Calculated properties

When monoclinic V4Co2O13 [C2/m] is calculated with r²SCAN, the net magnetic moment is 0.00 μB/atom.
We ran rev-vdW-DF2 on B2NAs [P-6m2] and found that its mean electron effective mass is 0.34 m_e.
When delafossite CuInO2 [R-3m] is calculated with SCAN (remark: doubtful), the hole mass (harmonic mean over directions) is 3.184 m_e.
We ran PBE+D3(BJ)-ATM on hexagonal AlGaIn2S6 [P-6m2] and found that its formation energy is -0.73 eV/atom.
We ran PBEsol on α-LiAlO2 [R-3m] (remark: doubtful) and found that its hole mass (harmonic mean over directions) is 1.712 m_e.
We ran PBEsol on wurtzite gallium phosphide and found that its shear modulus (Hill average) is 52.31 GPa, its Young's modulus (Hill average) is 130.2 GPa, its elastic constant C11 is 161.4 GPa, its elastic constant C12 is 53.93 GPa and its elastic constant C13 is 36.40 GPa. Experimentally, GaP (F-43m) has a shear modulus of 55.3 GPa (isotropic average of measured elastic constants). Experimentally, GaP (zincblende, F-43m) has a Young's modulus of 142.9 GPa (isotropic polycrystal average).
We ran PBE on ZrMoN2 [P-3m1] and found that its formation energy is -0.83 eV/atom.
We ran PBE on tetragonal TaBiSe4 [I41/amd] and found that its formation energy is -0.47 eV/atom.